β-trisilicon tetranitride, starting from the P63 structure by DFT-PBE => lowest optical phonon at the zone centre (negative if imaginary) 176.4 cm⁻¹, mean electronic relative permittivity 4.281; vs lab value: electronic permittivity = 4
GaAl₂B₂As₅ (Imm2) by DFT (LDA) => lowest optical phonon at the zone centre (negative if imaginary) 67.60 cm⁻¹
alpha-trigermanium tetranitride, (0001) plane strained biaxially by -0.5% by DFT (LDA) => lowest optical phonon at the zone centre (negative if imaginary) 112.7 cm⁻¹, mean electronic relative permittivity 5.026
Ga₂Al₂SnO₈ (C2/m) by MACE-MPA-0 (machine-learned potential) => lowest optical phonon at the zone centre (negative if imaginary) 122.1 cm⁻¹